## Ti2CrRh (Fm-3m)
r2SCAN meta-GGA results
mean atomic volume: 14.4 Å³ per atom

## BeAlSiO4(OH) (P21/c)
r2SCAN meta-GGA results
mean atomic volume: 8.7 Å³ per atom
lab value: volume 8.67 Å³/atom (diffraction)

## Cr3P (I-4)
r2SCAN meta-GGA results
mean atomic volume: 12.9 Å³ per atom

## YGa3S6 (R-3)
r2SCAN meta-GGA results
mean atomic volume: 20.9 Å³ per atom

## Li2MgGeO4 (Pc)
r2SCAN meta-GGA results
mean atomic volume: 10.8 Å³ per atom

## beta-MoGe2 (I4/mmm)
r2SCAN meta-GGA results
mean atomic volume: 15.0 Å³ per atom
lab value: MoGe2 (Pnma): volume 15.65 Å³/atom (diffraction)

## spinel MgRh2O4
r2SCAN meta-GGA results
mean atomic volume: 11.2 Å³ per atom
lab value: volume 11.08 Å³/atom (diffraction)

## SrCu6As4 (I4/mmm)
r2SCAN meta-GGA results
mean atomic volume: 16.7 Å³ per atom

## Ti4TaB6 (Cmmm)
r2SCAN meta-GGA results
mean atomic volume: 10.1 Å³ per atom

## Pd(AsF6)2 (P-1)
r²SCAN+rVV10 results
mean atomic volume: 12.2 Å³ per atom

## Ag2GaBSe4 (I-4)
r²SCAN+rVV10 results
mean atomic volume: 21.6 Å³ per atom

## Mg2Ni7 (C2/m)
GGA-PBEsol results
mean atomic volume: 12.0 Å³ per atom